Simulation summary

Al2CoNi [P4/mmm] / PBE (remark: doubtful) / average band velocity magnitude at EF 3.751 10⁵ m/s
C3Si7 [R3m] / PBEsol / mean atomic volume 13.1 Å³ per atom
cubic SrTiO3 [Pm-3m], +3% uniaxial strain along [111] / PBE / mean atomic volume 12.4 Å³ per atom [expt.: unstrained SrTiO3 (Pm-3m): volume = 11.91 Å³/atom (diffraction)]
WSSe, sheet, -2.4% biaxial strain in its plane / PBE / lowest zone-center optical phonon frequency (negative if imaginary) 200.4 cm-1
GaB3N2As2 [Pmm2], pressurized to 4 GPa / PBE0@PBE / calculated minimum direct band gap 2.450 eV
Sb2S3 (antimony trisulfide), isolated sheet, uniaxial strain εxx = +1.2%, x ∥ shortest lattice vector / PBE / electron affinity (EA) 5.27 eV
NiSe (nickel selenide) [Fm-3m], +1.5% biaxial strain in (001), no Poisson relaxation / PET-OMAD-S (machine-learned potential) / strain energy per atom 6.506 meV/atom / avg. in-plane stress (+ = tension) 4.612 GPa
ordered Mg0.2Zn0.8O [Imm2], under uniaxial strain of +2.4% in the [010] direction, other dimensions fixed / PBEsol / electron band mass 0.18 m_e
ordered Hf0.75Ti0.25S2 [I-42m], pressurized to 3 GPa / PBEsol / relative volume variation -2.764 %
FeB-type titanium monosilicide / PBE / unit-cell parameter a 6.530 Å / cell parameter along the b axis 3.648 Å / lattice parameter c 5.007 Å / theoretical density 4.230 g/cc / avg. NN distance rNN 2.487 Å [expt.: a = 6.55, b = 3.64, c = 4.99 Å (published cell of synthetic TiSi, on the paper's own axes), density = 4.24 g/cm³ (yeite, FeB type, single crystal, calculated from EBSD cell and empirical formula)]
PbSn4Ge3 [Pm] / MACE-MPA-0 (machine-learned potential) / lowest zone-center optical phonon frequency (negative if imaginary) 25.97 cm-1
Al6CuRu5 [Cmmm], -1.2% strain applied along the [001] axis / PET-OMAD-S (machine-learned potential) / mean atomic volume 13.1 Å³ per atom